Computed values

GeVCSn (No. 156) / PBE / density of states within about 0.2 eV of the Fermi energy 0.605 states/eV per atom / Fermi velocity averaged over the Fermi surface 3.036 10⁵ m/s / degree of spin polarisation around EF -1.15 % / largest on-site spin moment 1.310 μB
Hf3Ti2MoN6 (No. 6), (010) plane strained biaxially by -2.4%, remaining dimensions unchanged / PBEsol / density of states within about 0.4 eV of the Fermi energy 0.359 states/eV per atom / strain energy 27.57 meV/atom / average in-plane stress (σxx + σyy)/2 (tensile > 0) -18.47 GPa
CaZn2Sb2 (P-3m1), +3% biaxial strain in the (0001) plane / LDA / lattice constant a 4.500 Å / unit-cell parameter c 7.075 Å / crystallographic density Dx 5.545 g/cm^3 / average nearest-neighbour interatomic distance 2.790 Å / smallest first-neighbour distance of zinc 2.695 Å / largest Zn–ligand distance in the first coordination shell 2.732 Å; vs measured: unstrained CaZn2Sb2 (trigonal CaAl2Si2 type, P-3m1): a = 4.434, c = 7.449 Å (173 K, single crystal x-ray diffraction)
InAlPSb (P3m1), -1.6% biaxial strain in the (10-10) plane / LDA / density of states within about 0.2 eV of the Fermi energy 0.082 states/eV per atom
VPt2Si3 (No. 26) / LDA / density of states within about 0.4 eV of the Fermi energy 0.322 states/eV per atom
TiSSe, two-dimensional structure, at the lattice parameters of ZrSSe / r2SCAN (remark: doubtful) / E_vac − E_VBM 5.93 eV
AgScTe2 (No. 122), P = 1 GPa / PBE / crystallographic density Dx 5.023 g/cm^3 / average nearest-neighbour interatomic distance 2.795 Å / smallest separation between any silver atom and another atom 2.805 Å
YCl3, two-dimensional structure, in-plane εxx = εyy = -0.75% / PBE / average nearest-neighbour interatomic distance 2.652 Å / vertical distance between the top and bottom atoms 3.005 Å / smallest first-neighbour distance of chlorine 2.652 Å / largest Cl–ligand distance in the first coordination shell 2.652 Å
Pt3Cd3Al2 (No. 25) / PBE / density of states within about 0.2 eV of the Fermi energy 0.315 states/eV per atom
Cu2InAlO4 (P2/m) / PBEsol / polycrystalline transverse sound velocity 3.051 km/s / elastic Debye temperature θD 448.8 K
Hf4CoIr3Sb4 (P-43m) / MACE-MPA-0 (machine-learned potential) (remark: without LO-TO splitting) / maximum zone-center phonon frequency (no LO-TO splitting) 224 1/cm
NiAs-type PtBi / PBEsol / bulk resistivity × MFP, basal plane 8.796 10⁻¹⁶ Ω m² / (ρλ)_c 11.98 10⁻¹⁶ Ω m²
K3Au3Sb2 (No. 166), +0.75% [0001] uniaxial strain / PET-OMat-S (machine-learned potential) / cell volume per atom 31.9 A^3/atom; vs measured: unstrained K3Au3Sb2 (R-3m): volume = 29.83 Å³/atom (diffraction)
W3MoS7Se (No. 156), -1.5% [1-100] uniaxial strain / PBE+D3(BJ) / calculated Eg^dir 1.606 eV
face-centered cubic K / PBEsol / incompressibility 4 GPa; vs measured: K (bcc, Im-3m): bulk modulus = 3.1 GPa (298 K)
Pb2Si3C3Sn2 (No. 160) / PBE / cell volume per atom 20.1 A^3/atom
GaBPSb (No. 156), -0.8% biaxial strain parallel to (10-10) / PET-MAD-S 1.6 (machine-learned potential) / cell volume per atom 18.9 A^3/atom
rock-salt CsCl (Fm-3m) / LAK (remark: without LO-TO splitting) / maximum zone-center phonon frequency (no LO-TO splitting) 116 1/cm; vs measured: CsCl (Pm-3m): highest zone-centre phonon = 101 cm⁻¹ (film, far-infrared transmission)
PbZnSSe (No. 38) / LDA / cell volume per atom 21.9 A^3/atom
La2CoCuSb4 (No. 115), -1.5% biaxial strain parallel to (001) / PBEsol / out-of-plane strain ε⊥ for the (001) orientation 1.953 %
zincblende FeN, (001) plane strained biaxially by +2.4%, remaining dimensions unchanged / PBEsol / average nearest-neighbour interatomic distance 1.842 Å / smallest first-neighbour distance of iron 1.842 Å / largest Fe–ligand distance in the first coordination shell 1.842 Å
In2AlP3 (No. 119), at the lattice parameters of In2AlAs3 / PBEsol / G_Hill 34.16 GPa / E_VRH 81.02 GPa / stiffness matrix element C11 94.16 GPa / stiffness matrix element C12 8.96 GPa / stiffness matrix element C13 26.62 GPa
Ba3V2O7 (No. 139) / SevenNet-0 (machine-learned potential) / incompressibility 90 GPa
B3SbN2As2 (P3m1), on the lattice of B3AlN2As2 / GFN1-xTB (tight binding) / density of states within about 0.2 eV of the Fermi energy 0.375 states/eV per atom